| Formula | Space group | System | Functional | Calculated band gap [eV] | measured |
|---|---|---|---|---|---|
| PbCdSe2 | R3m | 2 GPa | HSE06@PBE | 1.32 | - |
| CaCdSn6S8 | P-42m | with the lattice vectors of CaCdZn6S8 | rSCAN | 0.00 | - |
| Hg2SSe | P3m1 | under biaxial strain of -2% in the (0001) plane | GGA-PBE | 0.00 | - |
| MgZnO2 | P4/mmm | under biaxial strain of +3% in the (001) plane | GW (G₀W₀@PBE) | 2.78 | Mg0.5Zn0.5O (alloy): band gap = 4.5 eV (film) |
| GaN | - | sheet | HSE06@PBE | 3.54 | - |
| Ru4NiSi10 | I4/m | on the lattice of Co4NiSi10 | GGA-PBEsol | 0.00 | - |
| PbSbAsO6 | P-31c | under biaxial strain of +2.4% in the (0001) plane | HSE06@PBE | 2.75 | - |
| Ga3AlPBi3 | Cm | - | GGA-PBEsol | 0.00 | - |
| TiTa3O8 | P2/m | - | HSE | 0.00 | - |
| Al2S3 | R-3c | - | GGA-PBE | 2.44 | Al2S3 (α, P61): band gap = 4.1 eV (300 K) |
| TaO2F | P4/mmm | - | GW (G₀W₀@PBE) | 3.00 | TaO2F (perovskite-type with empty A site, Pm-3m): band gap = 4.1 eV (powder, diffuse reflectance) |
| ScBi2FeO6 | R3 | under biaxial strain of +2% in the (0001) plane | PBE0 | 4.10 | - |
| NaMgHCl2 | P2/m | - | GGA-PBEsol | 4.03 | - |
| Sn3GeO8 | I-42m | 5 GPa | PBE0 | 3.58 | - |
| Lu2O3 | P-4m2 | - | WC | 1.09 | Lu2O3 (Ia-3): band gap = 5.5 eV (optical edge) |
| K2HgSiSe4 | I-4 | - | HSE06@PBE | 2.24 | - |
| Ti2NbVSi4 | Pmmm | +3% biaxial strain in the (001) plane, other dimensions held | GGA-PBE | 0.00 | - |
| Pb2Ge3Si3 | Cm | - | GGA-PBE | 0.00 | - |
| Pb5Si6 | C2/c | 6 GPa | r²SCAN | 0.00 | - |
| Ge7Sn | P3m1 | - | HSE | 0.00 | Ge7Sn (alloy, Fd-3m): band gap = 0.49 eV (film, 4 K, photoluminescence peak) |
| TiTaO4 | R-3m | - | r2SCAN+rVV10 | 0.00 | - |
| Sr3HfMn2O9 | P4mm | -2.25% biaxial strain in the (001) plane, other dimensions held | r²SCAN | 0.00 | - |
| Ge2ZrTiO6 | R3m | - | HSE | 3.54 | - |
| Be3P2 | Ia-3 | - | GGA-PBEsol | 0.71 | - |
| phenacite-type Ge3N4 | - | under biaxial strain of +2% in the (0001) plane | PBE0@PBE | 3.36 | - |
| LiInO2 | P4/nmm | under biaxial strain of +0.75% in the (001) plane | HSE06@PBE | 2.66 | unstrained LiInO2 (tetragonal, I41/amd): band gap = 4.0 eV (powder, UV-vis diffuse reflectance) |
| Pt12ZnAl3 | P4/mmm | - | GGA-PBE | 0.00 | - |
| Ba3ZrPb2O9 | P-3m1 | with the lattice vectors of Ba3ZrSn2O9 | GGA-PBEsol | 1.63 | - |
| WMoS4 | R3m | - | LDA | 0.76 | Mo0.5W0.5S2 (R3m): optical gap = 1.87 eV (nanostructure, 1 layer, 295 K, reflectance contrast) |
| HfZr2TiO8 | Cmm2 | - | PBE0 | 4.92 | - |
| baddeleyite-type TaNO | - | - | LDA | 1.80 | band gap = 2.5 eV (approximate value) |
| MoSe2 | - | sheet, +0.75% biaxial strain in its plane | HSE06@PBE | 1.80 | - |